Task: estimate the GGA-PBEsol result for the (11-20) surface of Zn2SSe [P3m1] (7.8 Å film).
Answer: conduction band minimum below the vacuum level 3.59 eV

Task: estimate the r²SCAN result for a (110)-oriented surface of zinc-blende SiC (9.3 Å film, hydrogen-capped).
Answer: VBM depth below vacuum 5.29 eV

Q: What does LDA give for the (010) surface of Zn2CdHg3Te6 [Cm] (20.1 Å film)?
A: The VBM depth below vacuum is 5.08 eV.

Q: What does GGA-PBEsol give for Bi substituting for Hg (site 1 of 2) in Cd3HgTe4 [P3m1] (16.7% Bi) (remark: doubtful)?
A: The net spin magnetic moment per cell is 0.335 μ_B and the maximum site-projected spin moment is 0.043 μ_B.

Q: What does GGA-PBEsol give for a (110)-oriented surface of YAlSi [Cmcm] (7.4 Å film)?
A: The N(E) within ~0.2 eV of E_F is 0.577 states/eV per atom.

Q: What does r²SCAN give for RuCuAl₄ [R-3m]?
A: The ΔE_f is -0.29 eV per atom.

Task: estimate the GGA-PBEsol result for a neutral interstitial krypton atom (Krᵢ) in LaCeCl₆ [P-6] (24-atom cell, from the pure elements).
Answer: ΔE_f 1.38 eV

Measurements on Fe0.5Ni0.5 (alloy, Fm-3m) find an ordered moment of 2.54 μB (single crystal, for Fe, 300 K, disordered, neutron scattering).
Task: estimate the GGA-PBE result for NiFe [P-6m2].
Answer: N(E) within ~0.2 eV of E_F 0.807 states/eV per atom, mean Fermi speed 3.456 10⁵ m/s, near-E_F spin polarization -51.87 % and maximum site-projected spin moment 2.477 μ_B

Task: estimate the SevenNet-l3i5 (machine-learned potential) result for Cr₅Te₃S₅ [Cm].
Answer: cell volume per atom 19.7 Å3/atom

Q: What does rev-vdW-DF2 give for an ultrathin sheet of SnSb₂Te₄ [R-3m] (2 layers)?
A: The cleavage energy E_cl is 0.36 J/m².

Task: estimate the GGA-PBEsol result for the (010) surface of LaTaO4 [Cmc21] (14.7 Å film).
Answer: conduction band minimum below the vacuum level 3.06 eV

As measured, HfTiO4 (orthorhombic, Pbcn) has an optical gap of 3.42 eV (nanostructure, nanocrystalline sputtered film, allowed indirect transition, optical transmission).
Task: estimate the GGA-PBE result for a (010)-oriented surface of HfTiO₄ [P2₁/m] (3.6 Å film).
Answer: computed E_g 3.76 eV

Experiment gives Au (phase not stated) a work function of 5.1 eV (measured in UHV).
Task: estimate the GGA-PBE result for a (0001)-oriented surface of hcp Au (7.3 Å film).
Answer: work function 5.26 eV

Experiment gives GaP (F-43m) a surface energy of 0.94 J/m² ((110) face, fracture energy, fracture experiments).
Task: estimate the LDA result for a (11-20)-oriented surface of wurtzite GaP (7.6 Å film).
Answer: surface energy σ 0.89 J/m²

Task: estimate the MACE-MPA-0 (machine-learned potential) result for Li₂TaNbO₆ [R3].
Answer: bulk elastic modulus 106 GPa

Task: estimate the GGA-PBEsol result for a neutral tantalum-on-aluminum antisite (Ta_{Al}) in Sc₂Ta₂Al₃ [Cmmm] (28-atom cell).
Answer: N(E) within ~0.4 eV of E_F 0.667 states/eV per atom

Task: estimate the GGA-PBE result for the (111) surface of L12 Pt3Zn [Pm-3m] (8.9 Å film).
Answer: work function 5.16 eV

Task: estimate the GGA-PBEsol result for bismuth replacing silicon (Bi_{Si}) (site 3 of 3) in Pt₂Pd₂GeSi₃ [Pm] (under -1.6% of biaxial strain in the (001) plane (on the ordered crystal's own axes), 8.33% Bi).
Answer: N(E) within ~0.4 eV of E_F 0.319 states/eV per atom

Q: What does GGA-PBEsol give for the (001) surface of cotunnite-type SrH2 [Pnma] (18.0 Å film)?
A: The VBM depth below vacuum is 4.19 eV.

Task: estimate the LDA result for a neutral bromine vacancy defect (Vac_{Br}) in B1 AgBr (32-atom cell, Ag-rich) (remark: doubtful: it includes the strain energy of another functional's geometry).
Answer: ΔE_f 0.81 eV

Task: estimate the r²SCAN result for the (110) surface of B2 CoAl [Pm-3m] (6.0 Å film) (remark: doubtful: it includes the strain energy of another functional's geometry).
Answer: surface energy σ 2.50 J/m²

Task: estimate the PET-OMAD-S+D3(BJ) (machine-learned potential) result for Sn₅GeC₆ [P31m].
Answer: modulus of rigidity (Hill average) 89.66 GPa, Young's modulus E in the Hill approximation 221.4 GPa, ω_max(Γ) of the simulation cell 682.5 cm-1, mixing enthalpy with respect to P63mc SnC and P63mc GeC 13.97 meV per atom, Poisson's ratio from the Hill-averaged bulk and shear moduli 0.235 and theoretical Vickers hardness (H_v, empirical model) 13.54 GPa

Q: What does GGA-PBEsol give for a (110)-oriented surface of Ge₂N₂O [Cmc2₁] (4.9 Å film)?
A: The VBM depth below vacuum is 6.65 eV.

In the lab, NbPt2 (Immm) shows a volume of 15.60 Å³/atom (diffraction).
Task: estimate the GGA-PBE result for NbPt₂ [Immm].
Answer: cell volume per atom 16.2 Å3/atom